| Crystal | Symmetry | Theory | Mean atomic volume [Å3/atom] | measured |
|---|---|---|---|---|
| In5GaSb6 | Cm | PBEsol | 33.6 | - |
| InO<sub>6</sub>Sr<sub>2</sub>Ta | P4/mmm | MACE-MPA-0 (machine-learned potential) | 14.2 | InO6Sr2Ta (C2/m): volume = 13.61 Å³/atom (diffraction) |
| Mg<sub>3</sub>P<sub>2</sub> (trimagnesium diphosphide) | P-3m1 | PET-OMat-S (machine-learned potential) | 19.6 | Mg3P2 (Pn-3m): volume = 20.75 Å³/atom (diffraction) |
| Si2GeSn | P3m1 | PET-OMAD-S (machine-learned potential) | 24.0 | - |
| ordered InP<sub>0.5</sub>Sb<sub>0.5</sub> | P3m1 | PET-OMAD-S (machine-learned potential) | 29.7 | - |
| Ag<sub>2</sub>S (silver(I) sulfide) | Cmcm | PBEsol | 19.4 | Ag2S (P21/c): volume = 18.90 Å³/atom (diffraction) |
| Ni<sub>2</sub>Pt<sub>3</sub>Y | Cmmm | PBEsol | 15.8 | - |
| In<sub>3</sub>SSe<sub>2</sub> | Cm | r2SCAN+D3(BJ) | 28.5 | - |
| PbS<sub>2</sub>Se<sub>2</sub>Sn<sub>3</sub> | P4/mmm | r²SCAN | 26.5 | - |
| Se<sub>4</sub>SnV | P2/m | rev-vdW-DF2 | 23.1 | - |
| Cd4Zn2SeSTe4 | C2 | PBE+D4 | 29.9 | - |
| AgCuZn<sub>3</sub> | P3m1 | PET-OMAD-S (machine-learned potential) | 15.3 | - |
| Mn2Fe2Co10NiPd | I4/mmm | PBEsol | 10.7 | - |
| B1 barium sulphide | - | LDA | 31.3 | volume = 32.58 Å³/atom (diffraction) |
| ordered SnS<sub>1.5</sub>Se<sub>0.5</sub> | Cm | rev-vdW-DF2 | 23.9 | - |
| ClH<sub>3</sub>K<sub>2</sub>Na<sub>2</sub> | I4/mmm | MACE-MPA-0 (machine-learned potential) | 22.6 | - |
| Fe3Ni2 | C2/m | MACE-MPA-0 (machine-learned potential) | 11.6 | - |
| TiCo6Ge6 | P6/mmm | PBE | 13.1 | - |
| ordered Al<sub>0.25</sub>In<sub>0.5</sub>Ga<sub>0.25</sub>P<sub>0.25</sub>As<sub>0.75</sub> | Pm | PET-OMat-S (machine-learned potential) | 25.7 | - |
| Au<sub>3</sub>Cd<sub>2</sub> | C2/m | SevenNet-0 (machine-learned potential) | 19.2 | - |
| LiO<sub>2</sub>Ti | I4<sub>1</sub>/amd | PBEsol | 8.5 | - |
| ordered GaSb<sub>0.5</sub>P<sub>0.5</sub> | P-4m2 | PBE | 25.4 | - |
| ordered In<sub>0.4</sub>Ga<sub>0.2</sub>Al<sub>0.4</sub>P | Cm | PBEsol | 22.2 | - |
| ordered Mg<sub>1.5</sub>Cd<sub>0.5</sub>PbO<sub>4</sub> | R-3m | MACE-MPA-0 (machine-learned potential) | 13.1 | - |
| orthorhombic platinum monosilicide | Pnma | SevenNet-l3i5 (machine-learned potential) | 15.4 | volume = 14.79 Å³/atom (diffraction) |
| ordered CdS<sub>0.5</sub>Te<sub>0.5</sub> | Pmn2<sub>1</sub> | r²SCAN | 29.9 | - |
| bridgmanite (magnesium metasilicate) | Pnma | rigid-ion Morse (force field) | 8.7 | volume = 8.13 Å³/atom (diffraction) |
| ordered Mg<sub>0.75</sub>Hg<sub>0.25</sub>Te | P-43m | PET-OMat-S (machine-learned potential) | 35.1 | - |
| ordered LiI<sub>0.75</sub>Cl<sub>0.25</sub> | Pm-3m | PET-OMAD-S (machine-learned potential) | 23.7 | - |
| AsCdPSn | R3m | PBEsol | 26.7 | - |
| Ge<sub>4</sub>Mo<sub>3</sub>Si<sub>4</sub>Ta | I4mm | PBE | 14.8 | - |
| ordered TlGaSe<sub>0.25</sub>S<sub>0.25</sub>Te<sub>1.5</sub> | Amm2 | MACE-MPA-0 (machine-learned potential) | 31.6 | - |